Compound  Symmetry  Theory  Volume [Å³/atom]  observed
CH4O7P2Pu  P-1, #2  r²SCAN+rVV10  10.7  -
BaLi2Cl4  I-42d, #122  r²SCAN+rVV10  25.0  -
Sn4AuPd5  Immm, #71  r²SCAN  19.2  -
AuCu3La3  Imm2, #44  r²SCAN  24.2  -
ε-Fe2C  P-31m, #162  r²SCAN  9.5  -
Pd4LaSr2Ge4  Immm, #71  r²SCAN  21.7  -
Am3Fe4SrO12  Pm, #6  r²SCAN+U  11.8  -
AlScY2O  P4/mmm, #123  r²SCAN  19.7  -
Nb6ScKCl18  R3, #146  r²SCAN  24.2  -
GaIrCoTi  F-43m, #216  r²SCAN  13.5  -
Fe5Mo2SiB2  P4/mbm, #127  r²SCAN  10.3  -
Hf2PdZnGe2  Pmc21  r²SCAN  16.7  -
IrCoY6  Pmc2_1, #26  r²SCAN  26.9  -
CHO  P-1, #2  r²SCAN+rVV10  8.9  volume = 9.64 Å³/atom (160 K, diffraction)
cubic Laves phase Os2Th  -  r²SCAN  19.0  volume = 19.13 Å³/atom (diffraction)
PtPd3B  Immm, #71  r²SCAN  13.8  -
MnSrN2  Cmce, #64  r²SCAN  14.3  -
Ni12Y2Si7  P-6, #174  r²SCAN  12.6  -
HfV6Ge6  P6/mmm  r²SCAN  14.8  -
IrInGa  P-62m  r²SCAN  17.2  -
CuMg2Ca  Cmcm, #63  r²SCAN  22.9  -
Na2Fe2OSe2  I4/mmm  r²SCAN  17.4  -
Fe9Hf2Sc  R-3m, #166  r²SCAN  14.1  -
Ti4O3N  Pm-3m, #221  r²SCAN  9.7  -